At the r2SCAN meta-GGA level, TiBaS2 (P2_1/m) shows a maximum local magnetic moment of 1.00 Bohr magnetons, a magnetization of 0.00 T, an absolute spin polarisation at the Fermi level of 0.0 % and an energy change from FM to the most stable non-FM ordering of -358 meV per magnetic atom.
At the HSE06 hybrid DFT level, BiTeBr (P2_1/m) shows a calculated energy band gap of 1.53 eV. Measurements on BiTeBr (P3m1) find a band gap of 0.54 eV.
At the r2SCAN meta-GGA level, CrCo5NaS7 (P3m1) shows a maximum local magnetic moment of 2.78 Bohr magnetons, a magnetization of 0.00 T and an energy change from FM to the most stable non-FM ordering of -129 meV per magnetic atom.
According to r2SCAN meta-GGA, CaEu3N2 (R3m) (remark: the magnetic order is undecided) has a magnetic moment of 0.00 μ_B/atom.
According to HSE06 hybrid DFT, CoCsO2 (Pnma) has a bandgap calculated with the HSE06 hybrid functional of 2.85 eV.
At the r2SCAN+U level, K2Co2O5 (Cmce) shows a volume of 18.7 A^3/atom.
At the DFT (PBE) level, Pb2SbF7 (C2/c) shows a formation enthalpy of -2.35 eV/atom.
At the r2SCAN+rVV10 level, NaK4As2 (R-3m) shows a volume of 32.2 A^3/atom.
According to r2SCAN+rVV10, ThTe2 (R-3m) has a magnetic moment of 0.00 μ_B/atom.
At the r2SCAN+U level, InNiF6 (P2/c) shows a crystallographic density Dx of 4.81 g/cm^3 and an energy above the convex hull of competing phases of 45 meV/atom.
At the r2SCAN meta-GGA level, MoCrNa2S4 (P3m1) shows a volume of 18.4 A^3/atom.
According to r2SCAN linear response, Monte Carlo, ReHfBa2O6 (P4/mmm) (transition: Néel) has a Néel temperature from linear-response theory of 553 K.
At the r2SCAN meta-GGA level, Pd3HgS4 (Pm-3n) shows a magnetic moment of 0.00 μ_B/atom.
According to r2SCAN+U, RbCr2F6 (C2/m) (remark: the magnetic order is undecided) has a maximum local magnetic moment of 3.11 Bohr magnetons, a magnetization of 0.33 T and an energy change from FM to the most stable non-FM ordering of -5 meV per magnetic atom.
At the HSE06 hybrid DFT level, PbThB2O6 (R-3) shows a calculated smallest direct gap of 5.45 eV.
According to r2SCAN+U, Co2F5 (C2) (remark: the magnetic order is undecided) has a magnetic moment of 0.57 μ_B/atom.
According to r2SCAN meta-GGA, Al3ThLa2 (Cmcm) (remark: the magnetic order is undecided) has a maximum local magnetic moment of 0.19 Bohr magnetons, a magnetization of 0.10 T, an absolute spin polarisation at the Fermi level of 41 % and an energy change from FM to the most stable non-FM ordering of 24 meV per magnetic atom.
At the HSE06 hybrid DFT level, CaCd(CO3)2 (P-6) shows a formation enthalpy of -1.84 eV/atom.
At the r2SCAN meta-GGA level, PdRhScSb (F-43m) shows a bulk modulus of 147 GPa.
According to r2SCAN meta-GGA, Nd3Pt7Sb4 (C2/m) has a volume of 20.9 A^3/atom. In experiments on Nd3Pt7Sb4 (C2/m), the volume is 20.31 Å³/atom (diffraction).
According to HSE06 hybrid DFT, Cu3TlS2 (R-3m) has a calculated energy band gap of 1.34 eV.
According to r2SCAN meta-GGA, Ruddlesden-Popper ZrSr2O4 has a crystallographic density Dx of 5.07 g/cm^3, an energy above the convex hull of competing phases of 34 meV/atom and a cohesive energy of 6.33 eV/atom.
According to r2SCAN meta-GGA, VIrO4 (I4_1md) has a magnetic moment of 0.00 μ_B/atom.
According to r2SCAN+rVV10, HgBO2 (P-1) has a crystallographic density Dx of 7.15 g/cm^3 and a cohesive energy of 4.92 eV/atom.
According to r2SCAN meta-GGA, Tl2La2Ti3O10 (I4/mmm) has a crystallographic density Dx of 6.96 g/cm^3, an energy above the convex hull of competing phases of 10 meV/atom and a cohesive energy of 6.28 eV/atom.
According to r2SCAN+rVV10, ZnGeN2 (I-42d) has a crystallographic density Dx of 6.13 g/cm^3, an energy above the convex hull of competing phases of 5 meV/atom and a cohesive energy of 4.22 eV/atom.
According to r2SCAN meta-GGA, CuBa2TeO6 (C2/m) has a crystallographic density Dx of 6.58 g/cm^3, an energy above the convex hull of competing phases of -19 meV/atom and a cohesive energy of 4.73 eV/atom.
According to r2SCAN+rVV10, SeO2 (Pm) has a crystallographic density Dx of 3.96 g/cm^3, an energy above the convex hull of competing phases of 44 meV/atom and a cohesive energy of 3.51 eV/atom. As measured, SeO2 (downeyite, P42/mbc) has a density of 4.161 g/cm³ (X-ray).
At the r2SCAN meta-GGA level, RhCoFe2N (P4/mmm) shows a formation enthalpy of -0.11 eV/atom.
According to HSE06 hybrid DFT, LuSeF (P4/nmm) has a calculated smallest direct gap of 1.97 eV.
According to rev-vdW-DF2, GeSiHF7 (R3m) has a crystallographic density Dx of 2.38 g/cm^3.
At the r2SCAN meta-GGA level, HgK2Se4 (I-42d) shows a formation enthalpy of -0.66 eV/atom.